Relaxed structures from a DFT study of CdTe (F-43m) with Al on 3.12% of the Cd sites (4.5×10²⁰ cm⁻³); periodic array of neutral dopants, at the undoped r2SCAN+rVV10 lattice

They can include metastable forms, forms that only their symmetry keeps from distorting, and reference structures, such as a clean host or a free molecule. Many lattices were held, and may come from another functional.

A doped cell (1 Al, 31 Cd and 32 Te atoms), relaxed in r2SCAN on the undoped crystal's lattice:
64
Lattice="13.0339 0 0 0 13.0339 0 0 0 13.0339" pbc="T T T"
Cd 6.516 -0.001 0.002
Cd 9.783 3.246 0.027
Cd -0.001 6.514 0.002
Cd 6.516 6.515 0.003
Cd 3.249 9.781 0.026
Al 13.031 13.031 0.003
Te 1.536 1.535 1.538
Te 11.494 11.493 1.539
Te 8.139 1.626 1.632
Te 4.869 4.869 1.624
Te 11.405 4.891 1.631
Te 1.627 8.138 1.632
Te 8.161 8.161 1.624
Te 4.891 11.404 1.631
Cd 9.782 0.02 3.253
Cd 13.012 3.248 3.251
Cd 6.508 3.261 3.266
Cd 3.262 6.507 3.266
Cd 9.77 6.523 3.264
Cd 0.021 9.781 3.253
Cd 6.522 9.769 3.265
Cd 3.248 13.012 3.252
Te 4.869 1.619 4.874
Te 11.405 1.627 4.896
Te 1.62 4.869 4.875
Te 8.146 4.886 4.889
Te 4.886 8.145 4.889
Te 11.41 8.161 4.874
Te 1.627 11.404 4.895
Te 8.161 11.409 4.875
Cd 0 -0.001 6.52
Cd 3.262 3.26 6.514
Cd 9.769 3.261 6.525
Cd 6.516 6.516 6.519
Cd 13.031 6.515 6.519
Cd 3.261 9.769 6.525
Cd 9.77 9.769 6.514
Cd 6.515 13.032 6.52
Te 1.627 1.626 8.145
Te 4.886 4.886 8.149
Te 8.145 8.144 8.15
Te 11.404 11.405 8.144
Te 8.16 1.621 8.165
Te 11.41 4.869 8.165
Te 1.62 8.161 8.164
Te 4.869 11.409 8.165
Cd 3.249 0.021 9.786
Cd 0.019 3.248 9.787
Cd 6.522 3.262 9.774
Cd 3.261 6.523 9.773
Cd 9.768 6.507 9.775
Cd 6.509 9.769 9.774
Cd 13.009 9.78 9.786
Cd 9.783 13.013 9.786
Te 4.891 1.627 11.408
Te 1.627 4.891 11.407
Te 8.162 4.868 11.417
Te 11.404 8.138 11.408
Te 4.87 8.161 11.415
Te 8.14 11.405 11.407
Te 11.496 1.535 11.5
Te 1.536 11.494 11.499
Cd 3.247 3.247 13.016
Cd 9.781 9.782 13.014
